First-principles data

Calculations on a dilute Cu solute in TaW in Fd-3m with r²SCAN (remark: it replaces Ta; with a chemical potential of -0.03 eV for the replaced atom) yield a solution energy relative to the elemental solute of 1.24 eV.
Calculations on a configurationally random alloy of (Ga0.625Sb0.375)2O3 in C2/m with r²SCAN (remark: The cell didn't keep the structure that is given, since its atoms moved up to 1.7 Å from their sites, so its values are those of a distorted form) yield an E_mix of 69.9 meV per atom, an enthalpic interaction parameter of 0.745 eV per shared site, a mass per unit volume of 5.83 g/cm3 and a volume in excess of the Vegard's law prediction of 3.6 %.
Calculations on a vacant boron site in B2MoO9Pr2 in P-1 (2i site, fractional coordinates 0.24, 0.75, 0.84, growth regime where this defect forms most readily) with r2SCAN with HSE06 band edges (remark: further charges may be stable) yield a formation energy at the VBM for charge state +3 of 1.81 eV, a formation energy at the VBM for charge state +2 of 1.59 eV, a formation energy at the VBM for charge state +1 of 2.42 eV, a formation energy at the VBM for charge state 0 of 4.26 eV, a formation energy at the VBM for charge state -1 of 6.00 eV and a formation energy at the VBM for charge state -2 of 9.41 eV.
Calculations on a configurationally random alloy of Lu0.5Sc0.5Ag4 in I4/m with r²SCAN yield an E_mix of 1.2 meV per atom, an enthalpic interaction parameter of 0.023 eV per shared site, a mass per unit volume of 9.89 g/cm3 and a volume in excess of the Vegard's law prediction of 0.0 %.
Calculations on Fe3MnSi4(10-11) surface in R3 (Fe-terminated, with Si beneath) with r²SCAN yield a work function of 4.40 eV.
Calculations on CaSSeSr(10-17) surface in R3m (terminated by half a layer of Se, with Sr beneath, from the bulk band edges) with HSE06 yield an electron affinity of 2.55 eV.
With r²SCAN, we obtain for low-cristobalite GaO4P(011) surface (terminated by 2 O, with O beneath) a filled surface-state level above Ev of 1.24 eV, a depth of empty surface states below the conduction band minimum of 0.12 eV and a directionally averaged tensile surface stress of 0.5 N/m.
Calculations on GeS(100) surface in P4/nmm (terminated by half a layer of GeS, with GeS beneath, from the bulk band edges) with r2SCAN+rVV10 yield an electron affinity of 3.74 eV. In the lab, GeS (Pnma) shows an electron affinity of 4.11 eV (photoemission ionisation energy minus band gap).
Calculations on molybdenum-site niobium in scheelite-type BaMoO4 with r2SCAN with HSE06 band edges yield a 300 K emission peak width (FWHM) for capture of a CBM electron by the 0 charge state of 0.63 eV.
With r2SCAN with HSE06 band edges, we obtain for oxygen-site fluorine in In4O9Sc2 in P-3c1 (Wyckoff site 12g, x = 0.04, y = 0.36, z = 0.92, growth conditions minimizing the defect's E_form) a formation energy with the Fermi level at midgap of -0.67 eV.
With PBE0, we obtain for a carbon–oxygen defect pair (C_{Si}–O_{i}) in beta-N4Si3 in P6_3/m (remark: C_Si–O_i(-4) can rearrange into a lower defect; some electrons of C_Si–O_i(-4) may be the host's own; C_Si–O_i(-4) may not be converged; some electrons of C_Si–O_i(-6) may be the host's own; C_Si–O_i(-6) may not be converged; C_Si–O_i can rearrange into a lower defect) a transition level (-4/-6) above Ev of 6.17 eV.
With HSE06, we obtain for V on Mg's site in Ca3MgO4 in Cmmm a triple donor level (+3/+2) above Ev of 0.78 eV, a triple donor level (+3/+2) below Ec of 4.83 eV, a double donor level (+2/+1) above Ev of 1.86 eV, a double donor level (+2/+1) below Ec of 3.75 eV, a donor level (+1/0) above Ev of 3.07 eV and a donor level (+1/0) below Ec of 2.55 eV.